DFT results

Q: What does r2SCAN give for Fe6Ga [R-3m, no. 166]?
A: The shear modulus of elasticity is 71 GPa and the elastic modulus (E) is 188 GPa.

Q: What does QSGW with the vertex give for ZnSc2O4 [C2/m]?
A: The quasiparticle band gap from QSGW including vertex corrections is 6.20 eV and the E_g^dir (QSGW + vertex) is 6.20 eV.

Task: estimate the r2SCAN result for an A15 V3Ir(210) slab [Pm-3n, no. 223].
Answer: E_surf 3.20 J/m2

Q: What does r2SCAN give for a SmPdGa(101) slab [Pnma, no. 62]?
A: The work function φ is 3.05 eV.

Q: What does r2SCAN give for NbMo4 [R-3m]?
A: The transport spin polarization (negative if minority spins dominate) is 0.00 %, the smallest unscreened plasma frequency for any polarisation direction is 7.25 eV, the intraband plasma frequency maximised over crystal directions is 7.47 eV, the electron mean free path–resistivity product λρ_0 is 8.1 10⁻¹⁶ Ω m², the best-axis resistivity scaling figure of merit ρ_0 × λ is 7.6 10⁻¹⁶ Ω m² and the resistivity–mean free path product along the least favorable axis is 8.3 10⁻¹⁶ Ω m².

Task: estimate the r2SCAN result for Cu2MgSnTe4 [I-42m, no. 121].
Answer: shear modulus of elasticity 20 GPa and elastic modulus (E) 52 GPa

Task: estimate the r2SCAN result for Y3SbSe2 [Immm, no. 71].
Answer: heat of formation -1.80 eV/atom

Task: estimate the r2SCAN result for a SnGe2O6(201) slab [P42/mnm, no. 136].
Answer: E_surf 1.07 J/m2

Task: estimate the HSE06 result for LiMgInO3 [Imm2, no. 44].
Answer: calculated VBM–CBM gap 4.25 eV

Task: estimate the r²SCAN+rVV10 result for SrBi3O6 [R-3, no. 148].
Answer: mass per unit volume 8.37 g/cc, energy above the convex hull of competing phases 111 meV per atom, energy of cohesion 4.26 eV/atom and density of states at the Fermi level 0.13 per eV per atom

Task: estimate the r2SCAN result for pyrite-type zinc diselenide [Pa-3, no. 205].
Answer: net magnetic moment μ 0.00 μB per atom

Q: What does r2SCAN give for ordered Sc0.25Al0.75N [Pmn21, no. 31]?
A: The mass per unit volume is 3.35 g/cc, the energy above the convex hull of competing phases is 112 meV per atom and the energy of cohesion is 5.90 eV/atom.

Task: estimate the isotropic Eliashberg theory in PBEsol result for MoCoB2 [Pnma, no. 62].
Answer: T_c (isotropic Migdal–Eliashberg) 3.8 K

Q: What does DD-r²SCANH with spin-orbit coupling give for thortveitite-type indium germanate?
A: The calculated VBM–CBM gap is 5.20 eV.
Experimentally, it has a band gap of 4.43 eV.

Q: What does r2SCAN give for ScGaO3 [R-3, no. 148]?
A: The net magnetic moment μ is 0.00 μB per atom.

Task: estimate the r²SCAN+rVV10 result for ordered Mg0.75Hg0.25S [P-43m, no. 215].
Answer: BTE-calculated LTC along the a axis at 300 K using r2SCAN 5.15 W/mK, BTE-calculated b-direction phonon thermal conductivity κ_ph at 300 K in r2SCAN 5.15 W/mK, κ_L,c(300 K) from DFT (r2SCAN) + phonon BTE 5.15 W/mK, Λ_50 at 300 K (phonon BTE, r2SCAN) 17.7 nm, isotope-pure κ_ph at T = 300 K, averaged over directions (BTE, r2SCAN) 5.26 W/mK and Γ_4ph/Γ_total of heat-carrying phonons at 300 K (r2SCAN, BTE) 23.8 %

Q: What does r2SCAN give for CaCu10Zn2 [Fmmm]?
A: The shear modulus of elasticity is 43 GPa and the elastic modulus (E) is 114 GPa.

Task: estimate the r²SCAN+U result for pyroxene SrCoGe2O6.
Answer: mass per unit volume 5.11 g/cc and energy above the convex hull of competing phases -5 meV per atom

Task: estimate the perturbation theory (r²SCAN) result for YSc3S6 [P21/m, no. 11].
Answer: electronic contribution to the dielectric constant as entered in AMSET 7.7

Q: What does HSE06 give for chalcopyrite silver indium selenide?
A: The calculated VBM–CBM gap is 0.96 eV.
In the lab, it shows a band gap of 1.2 eV (chalcopyrite, 298 K).

Task: estimate the HSE06 result for CuCdGaS3 [C2221, no. 20].
Answer: net magnetic moment μ 0.00 μB per atom

Task: estimate the HSE06 result for delta-gallium selenide.
Answer: calculated minimum direct band gap 1.86 eV and calculated electronic band gap E_g with SOC included 1.84 eV
In the lab, GaSe (P63mc) shows a band gap of 2.3 eV (film, 3 layers, 77 K, scanning tunnelling spectroscopy) and a band gap of 3.0 eV (film, 2 layers, 77 K, scanning tunnelling spectroscopy).

Task: estimate the PBE0 result for Zn2AlO2N [Cmc21, no. 36].
Answer: electronic band gap at the PBE0 level 4.01 eV

Task: estimate the HSE06+D3 result for ordered TlSe0.5S0.5 [Fmmm, no. 69].
Answer: cell volume per atom 26.0 Å^3/atom